DFT results

RbHI2 (I4/mcm) was studied in HSE06, where its calculated energy band gap equals 4.8 eV.
Na2MgSiO4 (Pc) was studied in HSE06, where its calculated energy band gap equals 5.6 eV.
Within HSE06, Sr2ScNbO6 (P21/c) is found to have a calculated energy band gap of 4.6 eV.
Within HSE06 with spin-orbit coupling, alpha-SnS (Pnma) is found to have a calculated energy band gap of 1.2 eV. Measurements on it find a band gap of 1.09 eV (300 K, indirect).
Within HSEsol, Ag2TeO3 (P21/c) is found to have a calculated energy band gap of 3.1 eV.
Ta3O7F (Cmmm) was studied in r²SCANh, where its calculated energy band gap equals 2.8 eV.
NaPTeO5 (P-1) was studied in HSE06, where its calculated energy band gap equals 5.1 eV. Experiment gives it a band gap of 3.83 eV (powder, 298 K, UV-vis-NIR diffuse reflectance).
Co(C6H6O2N4S)2(NO3)2 (P-1) was studied in HSE06, where its calculated energy band gap equals 4.3 eV.
SrLu2Se4 (Pnma) was studied in HSE06, where its calculated energy band gap equals 2.2 eV.
Within HSE06, MgP2O6 (C2/c) is found to have a calculated energy band gap of 7.9 eV.
CaPtO3 (Cmcm) was studied in HSE06, where its calculated energy band gap equals 3.2 eV.
Within HSE06, MgCdGe2P4 (I-4) is found to have a calculated energy band gap of 2.2 eV.
Hf3PtC (Cmcm) was studied in r2SCAN, where its calculated energy band gap equals 0.0 eV.
CsErZnTe3 (Cmcm) was studied in HSE06 (remark: 4f levels left out), where its calculated energy band gap equals 2.1 eV. As measured, it has a band gap of 2.12 eV (orthorhombic, approximate).
Within r2SCAN, CsK(ClO4)2 (P21/m) is found to have a calculated energy band gap of 6.5 eV.
CuCrTeO6 (Pnn2) was studied in r²SCAN+U, where its calculated energy band gap equals 0.0 eV.
Within r2SCAN, Ba2Pd6As5 (I4/mmm) is found to have a calculated energy band gap of 0.0 eV.
spinel Mg2SiO4 was studied in HSE06, where its calculated energy band gap equals 7.0 eV. Experiment gives Mg2SiO4 (forsterite, Pnma) a band gap of 8.7 eV (300 K, normal-incidence specular reflectance).
Within HSE06, CaZnO2 (Pnma) is found to have a calculated energy band gap of 3.8 eV.
Ba4Hf3O10 (I4/mmm) was studied in HSE06 with spin-orbit coupling, where its calculated energy band gap equals 5.2 eV.
Within r2SCAN, Hf4C3O (Cmmm) is found to have a calculated energy band gap of 0.0 eV.
Within HSE06, CdAlSbS (Pmn21) is found to have a calculated energy band gap of 1.4 eV.
C4N6 (Cmce) was studied in r2SCAN, where its calculated energy band gap equals 1.7 eV.
CuHgSeI (Pna21) was studied in DD-r²SCANH with spin-orbit coupling, where its calculated energy band gap equals 1.5 eV.
SrYScTe4 (P2/m) was studied in r²SCAN+rVV10, where its calculated energy band gap equals 0.6 eV.
Within HSE06, CuInSiTe4 (I-4) is found to have a calculated energy band gap of 1.5 eV.
Cu2ZnSnTe2Se2 (C2) was studied in HSE06, where its calculated energy band gap equals 0.6 eV.
Within r²SCAN0, pyrochlore Dy2Sn2O7 (remark: 4f levels left out) is found to have a calculated energy band gap of 5.9 eV.
Within HSE06, BaTa2O6 (Fm-3m) is found to have a calculated energy band gap of 3.4 eV. In experiments on BaTa2O6 (orthorhombic), the band gap is 4.1 eV.
Within HSE06, InTeS (P21/c) is found to have a calculated energy band gap of 0.5 eV.
Within r²SCAN+rVV10, Ba5CdZn2 (I4/mcm) is found to have a calculated energy band gap of 0.0 eV.
double perovskite Sr2YSbO6 was studied in HSE06, where its calculated energy band gap equals 5.8 eV.